Simulation summary

TiHf2C3 (P-3m1), vanadium substitutional on Ti, 1 in every 4 substituted | r2SCAN meta-GGA | substitution energy: 1.16 eV
cubic perovskite SnBaO3 | DFT (PBEsol) | volume: 14.1 Å³ per atom; vs experimental value: volume 13.87 Å³/atom (diffraction)
HfZrSi2O8 (I-4m2), neutral O vacancy (site 1 of 2), 36-atom cell, from the pure elements | DFT (PBEsol) (remark: doubtful: it includes the strain energy of another functional's geometry) | formation energy: 5.93 eV
ZnCu (11-20) surface (R-3m), 5.3 Å thick layer | DFT (PBEsol) | density of states within about 0.2 eV of the Fermi level: 0.321 states/eV per atom
YCI (C2/m), Sc substitutional on Y, dopant: Sc, 25% | PBE+D3(BJ) | density of states within about 0.4 eV of the Fermi level: 0.262 states/eV per atom
Ni3Co3Mn2 (P-4m2), Cu substitutional on Ni (next to 4 Co, 4 Mn and 4 Ni), dopant: Cu, 8.33% | DFT (PBE) | lattice constant a: 3.579 Å | lattice constant c: 6.977 Å | mean distance from the doped site to its 12 nearest neighbours: 2.532 Å | change in volume per atom: 0.759 %
Bi2Te3, freestanding sheet | PBE+rVV10L | ionization energy: 5.47 eV
Zr2PbBaO6 (P4/mmm) | r2SCAN meta-GGA (remark: doubtful) | formation energy: -3.13 eV per atom
Zr2Hf2Se5Te3 (Pm), freestanding sheet, 1L nanosheet | PBE+D3(BJ) (remark: doubtful) | work function: 4.87 eV
TaZr3Hf2N6 (P3m1), Nb substitutional on Hf (site 2 of 2), dopant: Nb, 16.7% | LAK | density of states within about 0.4 eV of the Fermi level: 0.305 states/eV per atom
Ag3As (P63/mmc), neutral missing As atom, Ag-rich case, periodic cell with 24 atoms | DFT (PBE) | formation energy: 0.77 eV
W2Si3Ge (0 1 0) surface (Amm2), 9.1 Å thick layer | r2SCAN meta-GGA | surface energy: 2.23 J/m²
RuO2 (1 0 0) surface (P42/mnm), 6.7 Å thick layer | r2SCAN meta-GGA | work function: 5.78 eV; vs experimental value: RuO2 (P42/mnm): work function 4.9 eV
NiCoFe (I4mm) | BLYP | density of states within about 0.2 eV of the Fermi level: 1.098 states/eV per atom | mean Fermi velocity: 2.686 10⁵ m/s | spin polarisation near the Fermi level: -67.45 % | largest spin moment on one atom: 2.549 μB
PtSi2C2Sn (Imm2), (010) surface, 9.7 Å film | r2SCAN+SOC (remark: doubtful: it includes the strain energy of another functional's geometry) | surface energy: 1.52 J/m²
Ga2SeS (P63mc), sheet, 3 layers | HSE06@PBE (remark: doubtful) | electron affinity: 3.37 eV